crystal	space group	system	theory	calculated widest DOS gap near the Fermi level E_F [eV]	calculated E_gap (HOMO-LUMO) [eV]	measured
KSnAs	P63mc, no. 186	-	DFT (r2SCAN)	0.678	0.678	band gap 0.65 eV (powder, diffuse reflectance)
PbFCl	Pmmn, no. 59	biaxially strained by -2% in the (100) plane	HSEsol	4.421	4.421	unstrained PbFCl (P4/nmm): band gap 5.2 eV (single crystal, reflection spectroscopy)